Calculated properties

VTaO$_4$ [P$\bar{4}$m2] / GGA-PBE / mean atomic volume 10.2 Å³ per atom
ordered Ga$_{0.5}$Sc$_{0.5}$N [Cm] / GGA-PBE / formation energy per atom -0.98 eV atom⁻¹
ordered In$_{0.5}$Ga$_{0.5}$Se [P$\bar{3}$m1] / LDA (remark: without LO-TO splitting) / top zone-centre optical mode 276 cm-1
hexagonal WSi$_2$ [P6$_2$22] / GGA-PBE / mean atomic volume 13.6 Å³ per atom [experiment: WSi2 (I4/mmm): volume = 13.48 Å³/atom (diffraction)]
cubic perovskite CsCaCl$_3$ [Pm$\bar{3}$m], -1.5% biaxial strain parallel to (110) / GGA-PBE / lowest Γ-point phonon frequency excluding acoustic modes (imaginary reported as negative) 40.15 cm-1
Mn$_3$Si [Pm$\bar{3}$m], lattice fixed to that of Ni$_3$Si / GGA-PBEsol / c$_{44}$ 191.9 GPa / maximum local spin moment 1.493 μB / ν$_H$ 0.365 [experiment: unstrained Mn3Si (D0_3, Fm-3m): ordered moment = 0.19 μB (for Mn, 4.2 K, B/D sites)]
MgCdAl4O8 [F-43m] / MACE-MPA-0 (machine-learned potential) / shear modulus (VRH average) 74.37 GPa / VRH Young's modulus 195.4 GPa / c$_{11}$ 228.7 GPa / c$_{12}$ 148.4 GPa / c$_{44}$ 112.2 GPa
Mn$_3$TeO$_6$ [R$\bar{3}$], +1% strain along the [11$\bar{2}$0] axis, no transverse cell relaxation / GGA-PBEsol / avg. NN distance r$_{NN}$ 1.998 Å / d$_{min}$(O–first shell) 1.958 Å / maximum distance from O to its first-shell neighbors 2.414 Å